Calculated properties

Task: estimate the HSE12s result for PrHI$_{2}$ [P6$_{3}$/mmc, hexagonal].
Answer: maximum local spin moment 1.921 μ_B

Task: estimate the r2SCAN0 result for CsNdS2 [R-3m].
Answer: maximum local spin moment 2.994 μ_B

Q: What does PBEsol+U+SOC give for NiAl2S4 [C2/m] (on the lattice of NiGa2S4)?
A: The maximum local spin moment is 1.532 μ_B and the highest atom-resolved orbital moment m$_{L}$ in absolute value is 0.156 μ_B.

Task: estimate the r2SCAN+rVV10 result for wolframite-type nickel molybdate (ε$_{biax}$ = -1% in the (010) plane) (remark: not the ground state).
Answer: maximum local spin moment 1.663 μ_B
When unstrained NiMoO4 (C2/m) is measured, the ordered moment is 1.45 μB (for Ni, 1.5 K, neutron powder diffraction).